First-principles data

We ran MACE-MPA-0 (machine-learned potential) on Sc3Y2N5 (C2/m) (+0.8% uniaxial strain along [100]) and found that its cell volume per atom is 13.0 A^3/atom. When a 2D sheet of GaS (+3% biaxial strain in its plane) is calculated with r2SCAN meta-GGA (remark: without LO-TO splitting), the highest phonon wavenumber at q = 0 (without LO–TO splitting) is 353 cm^-1. When BiTlSe2 (R-3m) (+2% biaxial strain in the (0001) plane, other dimensions held) is calculated with r2SCAN+rVV10, the strain energy per atom is 7.090 meV per atom and the avg. in-plane stress (+ = tension) is 1.891 GPa. When WHfO4 (P4/mmm) (-0.75% uniaxial strain along [001]) is calculated with revPBE, the electronic DOS in a window of about ±0.2 eV centered on the Fermi energy is 0.640 states/eV per atom. We ran PET-OMat-S (machine-learned potential) on SnSi4Ge5 (Cm) (+3.6% biaxial strain in the (010) plane) and found that its strain energy per atom is 25.95 meV per atom and its avg. in-plane stress (+ = tension) is 4.654 GPa. When Fe2Rh3LiO8 (R3m) is calculated with PBE+U, the formation enthalpy is -1.48 eV/atom. We ran LAK on Sb2AlP2As (P3m1) (on the lattice of In2AlP2As) and found that its electronic DOS in a window of about ±0.2 eV centered on the Fermi energy is 0.297 states/eV per atom. As measured, RuSb2 (Pnnm) has a smallest direct gap of 0.79 eV (orthorhombic marcasite-type, single crystal, along c, infrared reflectivity). We ran DFT (PBE) on marcasite-type RuSb2 (Pnnm) (remark: doubtful: the gap is so narrow that the bands may be crossed or inverted) and found that its calculated smallest direct gap is 0.461 eV. We ran rev-vdW-DF2 on ScGe2SbTe5 (P3m1) and found that its cell volume per atom is 29.2 A^3/atom. We ran DFT (PBE) on Al2AsSb (P3m1) (+1.5% uniaxial strain along [1-100]) and found that its mean lateral strain ε_lat is -0.346 %. We ran PBE+D3(BJ) on CdPTe3 (C2/m) (+2.4% biaxial strain in the (001) plane) and found that its hole conductivity effective mass (directional harmonic mean) is 0.426 m₀, its strain energy per atom is 7.485 meV per atom and its avg. in-plane stress (+ = tension) is 1.682 GPa. We ran MACE-MPA-0 (machine-learned potential) on a 2D sheet of CaH2O2 (+3% biaxial strain in its plane) (remark: without LO-TO splitting) and found that its highest phonon wavenumber at q = 0 (without LO–TO splitting) is 3806 cm^-1. We ran HSE06@PBE on GaInAsP (Cm) and found that its calculated bandgap energy is 0.84 eV. When KCuVN2 (P-4m2) (+2% uniaxial strain along [110]) is calculated with DFT (PBEsol), the mean lateral strain ε_lat is -0.256 %. We ran DFT (PBE) on In2CuNi3 (P-6m2) (at 3 GPa) and found that its electronic DOS in a window of about ±0.2 eV centered on the Fermi energy is 0.510 states/eV per atom. When HfGe2SiO8 (Pm) (on the lattice of HfTi2SiO8) is calculated with DFT (PBEsol), the calculated smallest direct gap is 1.516 eV. We ran PBE+D3(BJ) on In2SeS (P3m1) (P3m1 order with 33% unlike pairs) and found that its cell volume per atom is 27.9 A^3/atom. As measured, PtCo (tetragonal, P4/mmm) has a saturation moment per atom of 1.18 μB (low temperature). We ran DFT (PBEsol) on L11 PtCo (spins alternating (0001) planes) and found that its magnetic moment is 0.00 μB per atom. We ran DFT (PBEsol) on NiFe3Li4O8 (R-3m) (-1.2% biaxial strain in the (0001) plane) (remark: doubtful) and found that its magnetic moment is 0.31 μB per atom. When NaLaZr2O6 (Amm2) is calculated with MACE-MPA-0 (machine-learned potential) (remark: without LO-TO splitting), the highest phonon wavenumber at q = 0 (without LO–TO splitting) is 775 cm^-1. When Al9CdFeMo (P-6m2) is calculated with PET-OMat-S (machine-learned potential) (remark: without LO-TO splitting), the highest phonon wavenumber at q = 0 (without LO–TO splitting) is 391 cm^-1. We ran DFT (PBEsol) on GeSi2 (P3m1) (remark: doubtful: the gap is so narrow that the bands may be crossed or inverted) and found that its calculated bandgap energy is 0.11 eV. When SnHfSe4 (P-4m2) is calculated with DFT (PBEsol), the electronic DOS in a window of about ±0.2 eV centered on the Fermi energy is 0.202 states/eV per atom. When Al2Ga4P5Sb (Cm) (-1.6% biaxial strain in the (010) plane) is calculated with MACE-MPA-0 (machine-learned potential), the cell volume per atom is 21.7 A^3/atom. When GeSiS4 (I-4) is calculated with GW (G0W0@PBE), the calculated bandgap energy is 3.87 eV. In the lab, Sn4SSe3 (alloy, Pnma) at ambient pressure shows a band gap of 0.94 eV (300 K). We ran HSE06@PBE on Sn4SSe3 (Pm) (at 6 GPa) (remark: doubtful: the step to a band edge, which was taken from another method's bands, may not hold here) and found that its calculated bandgap energy is 0.31 eV. When scheelite WSrO4 (at 2.5 GPa) is calculated with rev-vdW-DF2, the calculated bandgap energy is 4.46 eV. We ran PW91 on Zr6CN3 (R3) (-4.5% biaxial strain in the (0001) plane) and found that its electronic DOS in a window of about ±0.2 eV centered on the Fermi energy is 0.638 states/eV per atom. When MoTi2Hf3N6 (Pm) (-2.4% biaxial strain in the (010) plane) is calculated with revTPSS, the electronic DOS in a window of about ±0.4 eV centered on the Fermi energy is 0.389 states/eV per atom. When LiSc2Ga2 (P4/mbm) is calculated with r2SCAN meta-GGA, the a is 6.842 Å, the c-axis lattice parameter is 4.110 Å, the ρ_calc is 4.078 g/cm3, the mean NN distance is 2.709 Å, the distance from scandium to the closest atom in its first coordination shell is 2.815 Å and the longest Sc–neighbour distance in the first coordination sphere is 3.612 Å. When AlInTi4C2 (P-6m2) is calculated with PET-OMat-S (machine-learned potential), the c44 is 87.59 GPa. We ran EAM (force field) on Cu9NiPt2 (P4/mmm) (-3% biaxial strain in the (110) plane) and found that its cell volume per atom is 11.4 A^3/atom.